Simulation summary

When CsCl-type ZnGd is calculated with r2SCAN meta-GGA, the formation energy E_f of the most favorable swap defect between two different elements is 2.08 eV.

We ran HSE06 hybrid DFT on B1 yttrium(III) nitride and found that its calculated minimum direct band gap is 1.54 eV and its calculated energy gap including spin-orbit interaction is 1.06 eV. As measured, YN (Fm-3m) has a smallest direct gap of 1.45 eV (powder, optical absorption edge) and a band gap of 1.5 eV.

When SnCuHo3S7 in P63 is calculated with HSE06 hybrid DFT (remark: 4f levels left out), the calculated band-gap energy is 2.56 eV.

When Bi3Sr7O2 in I4/mmm is calculated with r2SCAN+rVV10, the G is 22 GPa and the Young's modulus of elasticity is 55 GPa.

When BeFe2V(331) surface in Fm-3m is calculated with r2SCAN meta-GGA, the WF is 4.25 eV.

We ran r2SCAN+rVV10 on AlZnON in Pmc21 and found that its net magnetic moment μ is 0.00 μB/atom.

When LiYC2O6 in I-42d is calculated with an estimate of Ce³⁺'s light (PBEsol ΔSCF and a learned potential's force constants, scaled to measurement), the estimated photon energy of 5d → 4f emission from trivalent cerium is 3.59 eV.

We ran r2SCAN+rVV10 on ordered Hg0.5Cd0.5S in P-4m2 and found that its G is 14 GPa and its Young's modulus of elasticity is 40 GPa.